Crystal & Symmetry & Case & Functional & Remark & Result & observed \\
\hline
hafnium zirconate & I-4m2 & - & DFT (r2SCAN) & - & unit-cell parameter a 3.996 Å; c 10.60 Å; crystallographic density D_x 6.550 g/cc; ⟨d_NN⟩ 2.062 Å; smallest first-neighbour distance of hafnium 2.057 Å & - \\
GaAl2N2As & P21 & - & DFT (r2SCAN) & - & unit-cell parameter a 5.880 Å; b-axis lattice constant 5.479 Å; c 5.891 Å; crystallographic density D_x 4.546 g/cc; ⟨d_NN⟩ 2.005 Å; β (conventional cell) 119.3 ° & - \\
FeNi3Al4 & P4/mmm & - & DFT (r2SCAN) & - & unit-cell parameter a 2.863 Å; c 11.38 Å; crystallographic density D_x 6.048 g/cc; ⟨d_NN⟩ 2.463 Å; smallest first-neighbour distance of iron 2.436 Å; maximum distance from Fe to its first-shell neighbors 2.436 Å & - \\
WPdPt & Cmcm & +2.4% biaxial strain in the (100) plane & DFT (r2SCAN) & - & unit-cell parameter a 2.704 Å; b-axis lattice constant 14.96 Å; c 4.596 Å; crystallographic density D_x 17.34 g/cc; ⟨d_NN⟩ 2.704 Å; smallest first-neighbour distance of tungsten 2.704 Å & - \\
HfSi5C6 & R3 & -1.5% biaxial strain in the (0001) plane & DFT (r2SCAN) & - & unit-cell parameter a 5.447 Å; c 15.26 Å; crystallographic density D_x 4.969 g/cc; ⟨d_NN⟩ 1.889 Å; smallest first-neighbour distance of silicon 1.833 Å; maximum distance from Si to its first-shell neighbors 1.984 Å & - \\
GaBNP & P3m1 & at 4 GPa & DFT (r2SCAN) & - & unit-cell parameter a 3.164 Å; c 5.324 Å; crystallographic density D_x 4.514 g/cc; ⟨d_NN⟩ 1.769 Å; smallest first-neighbour distance of phosphorus 1.966 Å; maximum distance from P to its first-shell neighbors 1.966 Å & - \\
rutile germanium oxide & P42/mnm & -2% uniaxial strain along [001] & DFT (r2SCAN) & - & unit-cell parameter a 4.444 Å; c 2.821 Å; crystallographic density D_x 6.238 g/cc; ⟨d_NN⟩ 1.864 Å; smallest first-neighbour distance of oxygen 1.864 Å; maximum distance from O to its first-shell neighbors 1.923 Å & unstrained GeO2 (P42/mnm): a = 4.396 Å (298 K, X-ray powder diffraction); unstrained GeO2 (tetragonal, P42/mnm): density 6.24 g/cm³ \\
La2CoSn & R3m & - & DFT (r2SCAN) & - & unit-cell parameter a 4.618 Å; c 16.59 Å; crystallographic density D_x 7.406 g/cc; ⟨d_NN⟩ 2.894 Å & - \\
In3GaN2As2 & Cmm2 & - & DFT (PBEsol) & - & unit-cell parameter a 7.458 Å; b-axis lattice constant 7.766 Å; c 5.473 Å; crystallographic density D_x 6.204 g/cc; ⟨d_NN⟩ 2.203 Å & - \\
Co3Ni & Pm-3m & - & DFT (r2SCAN) & - & unit-cell parameter a 3.498 Å; crystallographic density D_x 9.138 g/cc; ⟨d_NN⟩ 2.473 Å; smallest first-neighbour distance of cobalt 2.473 Å; maximum distance from Co to its first-shell neighbors 2.473 Å & - \\
W6AlSi & Pm-3 & - & DFT (r2SCAN) & - & unit-cell parameter a 4.942 Å; crystallographic density D_x 15.93 g/cc; ⟨d_NN⟩ 2.536 Å & - \\
Mg2TaN3 & C2/c & - & hybrid DFT (HSE06) & - & unit-cell parameter a 9.456 Å; b-axis lattice constant 6.156 Å; c 5.674 Å; crystallographic density D_x 6.152 g/cc; ⟨d_NN⟩ 2.005 Å; β (conventional cell) 117.4 ° & - \\
chalcopyrite ZnSiP2 & I-42d & - & DFT (r2SCAN) & - & unit-cell parameter a 5.377 Å; c 10.47 Å; crystallographic density D_x 3.411 g/cc; ⟨d_NN⟩ 2.283 Å; smallest first-neighbour distance of zinc 2.362 Å; maximum distance from Zn to its first-shell neighbors 2.362 Å & a = 5.4, c = 10.441 Å (chalcopyrite, 298 K), density 3.39 g/cm³ (X-ray) \\
Bi2OS2 & P4/nmm & -3% biaxial strain in the (110) plane & HSE06+D3 & - & unit-cell parameter a 3.890 Å; c 13.55 Å; crystallographic density D_x 8.073 g/cc; ⟨d_NN⟩ 2.454 Å; smallest first-neighbour distance of sulfur 2.468 Å; maximum distance from S to its first-shell neighbors 2.823 Å & unstrained Bi2OS2 (P4/nmm): a = 3.961, c = 13.808 Å (powder XRD) \\
Sr2HfO4 & Pbam & +1.5% biaxial strain in the (001) plane & hybrid DFT (HSE06) & - & unit-cell parameter a 6.125 Å; b-axis lattice constant 10.42 Å; c 3.328 Å; crystallographic density D_x 6.530 g/cc; ⟨d_NN⟩ 2.219 Å; smallest first-neighbour distance of oxygen 2.073 Å & - \\
Ga2TeS & P63mc & at 2 GPa & HSE06+D3 & - & unit-cell parameter a 3.798 Å; c 15.85 Å; crystallographic density D_x 5.015 g/cc; ⟨d_NN⟩ 2.450 Å; smallest first-neighbour distance of sulfur 2.395 Å; maximum distance from S to its first-shell neighbors 2.395 Å & - \\
wurtzite magnesium sulphide & - & - & DFT (r2SCAN) & - & unit-cell parameter a 4.021 Å; c 6.447 Å; crystallographic density D_x 2.073 g/cc; ⟨d_NN⟩ 2.446 Å; mean S–neighbor distance (4 nearest neighbors) 2.448 Å & MgS (cubic, Fm-3m): density 2.68 g/cm³ (298 K) \\
CuNiO2 & C2/m & +1% biaxial strain in the (001) plane & DFT (r2SCAN) & doubtful & unit-cell parameter a 5.477 Å; b-axis lattice constant 2.848 Å; c 5.549 Å; crystallographic density D_x 6.641 g/cc; ⟨d_NN⟩ 1.990 Å; smallest first-neighbour distance of copper 1.970 Å & - \\
SrV2O6 & C2/m & at 4 GPa & DFT (r2SCAN) & - & unit-cell parameter a 9.057 Å; b-axis lattice constant 3.609 Å; c 7.268 Å; crystallographic density D_x 4.234 g/cc; ⟨d_NN⟩ 1.796 Å; smallest first-neighbour distance of oxygen 1.662 Å & - \\
Zn2SSe & R3m & +2% biaxial strain in the (0001) plane & DFT (r2SCAN) & - & unit-cell parameter a 3.985 Å; c 18.93 Å; crystallographic density D_x 4.628 g/cc; ⟨d_NN⟩ 2.379 Å; smallest first-neighbour distance of sulfur 2.334 Å; maximum distance from S to its first-shell neighbors 2.400 Å & - \\
TaRhCoZn & I-4m2 & - & DFT (r2SCAN) & - & unit-cell parameter a 4.017 Å; c 6.732 Å; crystallographic density D_x 12.48 g/cc; ⟨d_NN⟩ 2.621 Å; smallest first-neighbour distance of rhodium 2.621 Å; maximum distance from Rh to its first-shell neighbors 2.841 Å & - \\
Mo2IrNi & Pmm2 & - & DFT (r2SCAN) & - & unit-cell parameter a 2.713 Å; b-axis lattice constant 4.325 Å; c 4.752 Å; crystallographic density D_x 13.19 g/cc; ⟨d_NN⟩ 2.662 Å & - \\
Mg4STe3 & Amm2 & - & hybrid DFT (HSE06) & - & unit-cell parameter a 4.423 Å; b-axis lattice constant 8.873 Å; c 12.49 Å; crystallographic density D_x 3.468 g/cc; ⟨d_NN⟩ 2.632 Å; mean Te–neighbor distance (4 nearest neighbors) 2.773 Å & - \\
Mg2SnZnO4 & Pmm2 & - & DFT (r2SCAN) & - & unit-cell parameter a 4.153 Å; b-axis lattice constant 6.862 Å; c 3.337 Å; crystallographic density D_x 5.181 g/cc; ⟨d_NN⟩ 2.074 Å & - \\